Simulation summary

4H-silicon carbide, +1.5% biaxial strain in the (0001) plane
functional: DFT (LDA)
volume: 10 Å³/atom
experiment: unstrained SiC (R3m): volume = 10.36 Å³/atom (diffraction)

GaIn2N2As (space group P3m1)
functional: DFT (LDA)
mass density: 6.511 g/cm3
nearest-neighbor distance averaged over all atoms: 2.109 Å
unit-cell edge length a: 3.626 Å
c-axis length: 9.008 Å
average nearest-neighbor distance at the 4-coordinate N site: 2.150 Å

GeBiSbSe4 (space group I-4m2), at 1.5 GPa
functional: DFT (LDA)
volume: 25 Å³/atom

aluminum nitride (AlN), 2D sheet
functional: DFT (PBEsol)
electron effective mass: 0.49 m0

CuPt-ordered In0.5Ga0.5As (space group R3m), +1% biaxial strain in the (0001) plane
functional: DFT (PBEsol)
perpendicular strain ε_⊥ along the (0001) normal: -0.543 %

MgBNi3 (space group Pm-3m), on the lattice of MgCNi3
functional: revPBE
magnetic moment per atom: 0.0 μB per atom

HfSnS2Se2 (space group P2/m), -1.5% biaxial strain in the (100) plane
functional: PET-OMat-S+D3(BJ) (machine-learned potential)
strain energy: 4.971 meV atom⁻¹
mean in-plane stress (negative in compression): -2.267 GPa

zinc-blende SiGe (space group F-43m), +1.6% biaxial strain in the (110) plane, other dimensions held
functional: DFT (PBE)
calculated smallest valence-to-conduction band gap at the same k-point: 0.895 eV

BaSrZr2O6 (space group P4/mmm), -1.6% biaxial strain in the (110) plane
functional: MACE-MPA-0+D3(BJ) (machine-learned potential)
strain energy: 7.352 meV atom⁻¹
mean in-plane stress (negative in compression): -5.083 GPa

hexagonal-diamond germanium (space group P63/mmc)
functional: DFT (LDA)
lowest zone-centre optic mode frequency (negative when imaginary): 50.85 cm-1

HfWO5 (space group Pmn21)
functional: RPBE
calculated E_gap: 0.9 eV

Hf3Nb3C2N4 (space group C2/m), C2/m order with 33% unlike pairs
functional: DFT (PBEsol)
ΔE_f: -1.4 eV/atom

CoRu2Si6 (space group P-3m1), on the lattice of CoNi2Si6
functional: DFT (PBE)
density of electronic states g(E) within roughly 0.2 eV on either side of the Fermi level: 0.390 states/eV per atom

Al2TaNbS8 (space group C2), +3% biaxial strain in the (001) plane
functional: DFT (PBEsol)
electron effective mass: 0.69 m0

ThZn2 (space group P6/mmm), +2.4% shear strain between [1-100] and [11-20]
functional: WC
remark: doubtful
mean magnitude of the group velocity on the Fermi surface: 3.317 10⁵ m/s

WSTe (space group P-6m2), +1.2% biaxial strain in the (0001) plane
functional: DFT (LDA)
volume: 21 Å³/atom

BiAl3O6 (space group Cm)
functional: DFT (PBE)
volume: 12 Å³/atom

Rb2PbSnIBr5 (space group Pmmm)
functional: DFT (PBEsol)
volume: 40 Å³/atom

TaNb4N5 (space group R-3m), at 16 GPa
functional: r2SCAN+rVV10
calculated E_gap: 0.0 eV

Ni6InBi (space group Pmm2)
functional: rSCAN
remark: doubtful
density of electronic states g(E) within roughly 0.2 eV on either side of the Fermi level: 0.776 states/eV per atom

dihafnium sulfide (Hf2S) (space group P63/mmc), at 8 GPa
functional: DFT (PBE)
relative change in volume ΔV/V_0: -5.265 %

SnGe4Pb (space group P21)
functional: MACE-MPA-0 (machine-learned potential)
lowest zone-centre optic mode frequency (negative when imaginary): 47.45 cm-1

vanadium diarsenide (VAs2) (space group P6222)
functional: DFT (PBEsol)
ΔE_f: -0.1 eV/atom

GeBi3SbTe7 (space group P3m1)
functional: rVV10
volume: 34 Å³/atom

Ba2TiZrO6 (space group P4/mmm), +2% uniaxial strain along [100], other dimensions held
functional: PBEsol+U
calculated smallest valence-to-conduction band gap at the same k-point: 2.480 eV

InAl4As4Sb (space group Imm2), -2.4% uniaxial strain along [100]
functional: DFT (LDA)
direction-averaged hole mass m_h (harmonic mean): 0.179 m0
strain energy: 4.412 meV atom⁻¹
longitudinal stress in uniaxial tension (+) or compression (−): -2.396 GPa

LiCuMnO2 (space group Pnma)
functional: DFT (r2SCAN)
magnetic moment per atom: 1.0 μB per atom

HfZr2O6 (space group Immm)
functional: MACE-MPA-0 (machine-learned potential)
ΔE_f: -3.5 eV/atom

FeB-type manganese monoboride (space group Pnma), at 1.5 GPa
functional: DFT (LDA)
density of electronic states g(E) within roughly 0.2 eV on either side of the Fermi level: 0.472 states/eV per atom
spin polarization near the Fermi level: 31.41 %
maximum local spin moment: 1.968 Bohr magnetons

PbSi3C2Ge2 (space group Pm)
functional: SevenNet-l3i5 (machine-learned potential)
remark: doubtful: it relaxed to a cell whose proportions differ from the given one's by over 8%
lowest zone-centre optic mode frequency (negative when imaginary): 62.36 cm-1

ordered Sn0.5Si0.5O2 (space group Pc), +3% biaxial strain in the (001) plane
functional: DFT (PBEsol)
electron effective mass: 0.60 m0

CaSrPb2O6 (space group P4/mmm), on the lattice of CaSrHf2O6
functional: DFT (PBEsol)
nearest-neighbor distance averaged over all atoms: 2.206 Å
average nearest-neighbor distance at the 6-coordinate Pb site: 2.040 Å